crystal; space group; case; functional; remark; result; lab value
Ga3NPAs; Cm; S substituting for As, 25% S; DFT (PBE); -; density of states within about 0.4 eV of the Fermi level 0.100 states/eV per atom; -
Sn2S3Te; Pm; -; DFT-LDA; doubtful: it includes the strain energy of another functional's geometry; energy of formation -0.35 eV/atom; -
Al2GaP2As; Imm2; (010) surface, 17.6 Å film; PBEsol+D3(BJ); doubtful: it includes the strain energy of another functional's geometry; surface energy 1.29 J/m2; -
GaAlSb2; R3m; Zn substituting for Ga, 25% Zn; DFT (PBE); -; "lattice constant a 4.374 Å; lattice constant c 21.68 Å; mean distance from the doped site to its 4 nearest neighbours 2.651 Å; change in volume per atom -0.688 %"; -
tetragonal ZrNiP2 (100) surface; P4/nmm; 5.4 Å thin film; DFT (PBE); -; surface energy 1.57 J/m2; -
polar orthorhombic HfO2; Pca21; -; HSE06@PBE; -; theoretical band gap 6.33 eV; HfO2 (phase not stated): band gap 5.6 eV
wurtzite GaN; P63mc; P substituting for N, 1 in 18; HSE06@PBE; -; "theoretical widest gap near the Fermi level 2.674 eV; theoretical gap between filled and empty levels 2.674 eV"; undoped GaN (wurtzite, P63mc): band gap 3.4 eV (at Γ)
Cu6HfFeSb4; I4mm; -; MACE-MPA-0 (machine-learned potential); -; energy of formation 0.06 eV/atom; -
cubic Tl2Y6SiC; Fm-3m; -; r2SCAN meta-GGA; doubtful: it includes the strain energy of another functional's geometry; energy of formation -0.52 eV/atom; -
orthorhombic TiSiO4 (100) surface; Cmmm; 6.3 Å thin film; PBEsol+U; -; ionization energy 7.91 eV; -
monoclinic Sn3SSe5; Cm; -; MACE-MPA-0+D3(BJ) (machine-learned potential); without LO-TO splitting; top optical phonon 275 cm-1; -
tetragonal Ga6NaK3; I4mm; -; DFT-LDA; -; theoretical band gap 0.43 eV; -
hexagonal CrTiB4; P6/mmm; C_B center, C doping level: 25%; r2SCAN meta-GGA; -; "density of states within about 0.4 eV of the Fermi level 0.300 states/eV per atom; spin polarisation near the Fermi level 43.73 %; net spin moment of the cell 2.899 μB; largest spin moment on one atom 2.858 μB"; -
HfNbCN; R3m; neutral C vacancy, 28-atom cell; DFT (PBEsol); -; density of states within about 0.4 eV of the Fermi level 0.358 states/eV per atom; -
tetragonal ZrO2 (100) surface; -; 3.6 Å thin film; DFT (PBE); -; electron affinity 2.54 eV; ZrO2 (phase not stated): electron affinity 2.07 eV
orthorhombic Pt2Nb (010) surface; Immm; 8.0 Å thin film; DFT (PBEsol); -; theoretical band gap 0.00 eV; -
Sr2CaGa3Ge3H3; R3; -; DFT (PBEsol); doubtful; static permittivity 23.2; -
hexagonal AgZn7; P-6m2; -; DFT (PBEsol); -; density of states within about 0.4 eV of the Fermi level 0.190 states/eV per atom; -
Be2Pb2AsP3; R3m; -; PET-OMAD-S (machine-learned potential); -; volume 21.2 Å³/atom; -
orthorhombic Zn2SSe (010) surface; Pmc21; 6.8 Å thin film; DFT-LDA; -; electron affinity 3.93 eV; -
tetragonal SnGeO4; P-421m; Al_Sn center, substituted fraction x = 1/4; SevenNet-0 (machine-learned potential); -; substitution energy -2.09 eV; -
tetragonal Si3CGe2; I-4m2; P_C center, substituted fraction x = 1/5; DFT-LDA; -; "lattice constant a 3.668 Å; lattice constant c 15.43 Å; mean distance from the doped site to its 4 nearest neighbours 2.413 Å; change in volume per atom 3.403 %"; -
tetragonal AuPd; P4/nmm; -; revPBE; -; mean Fermi velocity 3.913 10⁵ m/s; -
trigonal Zn3MgO4; P3m1; -; HSE06@PBE; -; theoretical band gap 2.88 eV; Zn3MgO4 (alloy, P63mc): band gap 3.83 eV (film, optical absorption)
trigonal Ga3AlN2P2; P3m1; -; r2SCAN+D3(BJ)-ATM; doubtful: the cell and its end members may not have kept one structure; energy of mixing from Al2NP and Ga2NP in the P3m1 structure 31.08 meV/atom; -
211 MAX phase AlNb2C; -; V_Nb⁰ center, 32 atoms per supercell; DFT (PBEsol); -; density of states within about 0.4 eV of the Fermi level 0.397 states/eV per atom; -
hexagonal FeGe; P6/mmm; -; DFT-LDA; -; net moment 0.65 μB/atom; FeGe (cubic B20, P213): saturation moment per atom 0.5 μB
hcp Ni; P63/mmc; (0001) surface, 18.4 Å film; revPBE; doubtful: it includes the strain energy of another functional's geometry; surface energy 1.68 J/m2; Ni (Fm-3m): mean surface energy 1.81 J/m² (solid-vapor, at the melting point)
trigonal Al4In2PAs5; P3m1; Be_Al center (next to 2 Al, 3 As and 3 P), substituted fraction x = 1/12; PET-OMat-S (machine-learned potential); -; substitution energy 1.04 eV; -
InScO3; R32; -; r2SCAN meta-GGA; -; "theoretical widest gap near the Fermi level 3.320 eV; theoretical gap between filled and empty levels 3.320 eV"; -
tetragonal GeSi2C2Sn; I-4m2; V_Si⁰ center, 30 atoms per supercell; DFT (PBEsol); -; density of states within about 0.4 eV of the Fermi level 0.153 states/eV per atom; -
monoclinic PdPt3GeSi3; Pm; Sb_Si center (next to 1 Pd, 5 Pt and 2 Si), substituted fraction x = 1/12; DFT (PBEsol); -; "lattice constant a 5.695 Å; lattice constant b 3.617 Å; lattice constant c 6.009 Å; mean distance from the doped site to its 8 nearest neighbours 2.774 Å; change in volume per atom 2.297 %"; -